Computed values

- MgTa2O6 (P42/mnm), +3% biaxial strain in the (001) plane: TASK calculated lowest direct band-gap energy E_dir 3.866 eV; vs expt.: MgTa2O6 (P42/mnm): optical gap = 4.28 eV (at an unstated temperature, from the absorption edge in transmission, on a single crystal)